First-principles data

Within DFT-PBEsol, α-cristobalite-like CO2 is found to have a volume per atom of 7.5 Å³/atom. When CO2 (Pa-3) is measured, the volume is 14.82 Å³/atom (150 K, diffraction).
Within DFT-r2SCAN, BaZnO2 (R-3m) (at a pressure of 3 GPa) is found to have a volume per atom of 21.1 Å³/atom. Experimentally, BaZnO2 (P3121) at ambient pressure has a volume of 16.84 Å³/atom (diffraction).
KIF2 (P63/mmc) (+1.5% biaxial strain in the (10-10) plane) was studied in WC, where its volume per atom equals 26.1 Å³/atom.
Within r2SCAN+D3(BJ), ordered HfSnTe1.5S2.5 (P1) is found to have a volume per atom of 27.1 Å³/atom.